Calculated properties

| Crystal | Space group | Functional | Remark | Volume per atom [Å³ per atom] | experiment |
|---|---|---|---|---|---|
| Mn<sub>3</sub>CoSi | P2<sub>1</sub>3 | DFT-r2SCAN | doubtful | 13.0 | - |
| In2Sb2TeS5 | Cm | DFT (LDA) | - | 24.1 | - |
| PdNi<sub>4</sub> | I4/mmm | DFT-r2SCAN | - | 11.5 | - |
| Sr6Sb3O2 | I4/mmm | DFT-r2SCAN | - | 30.2 | - |
| IrRh3P8 | P1 | DFT-HSE06 | - | 14.8 | - |
| zinc telluride | F-43m | Stillinger-Weber (force field) | - | 28.4 | volume 28.08 Å³/atom (diffraction) |
| AlCoNiAg | Pmmm | DFT-HSE06 | doubtful: it relaxed to a cell whose proportions differ from the given one's by over 8% | 13.6 | - |
| Li<sub>3</sub>Al<sub>2</sub>GaO<sub>6</sub> | C2/m | SevenNet-0 (machine-learned potential) | - | 8.6 | - |
| monoclinic Zr₃US₄Se₄ | Pm | DFT-PBEsol | - | 19.0 | - |
| Zn<sub>2</sub>NH | Fddd | PET-MAD-S 1.6 (machine-learned potential) | - | 10.2 | - |
| oP10-iron tetraboride | - | MACE-MPA-0 (machine-learned potential) | - | 7.0 | volume 7.28 Å³/atom (diffraction) |
| Sn4SbAs2 | I-42m | DFT-r2SCAN | - | 30.6 | - |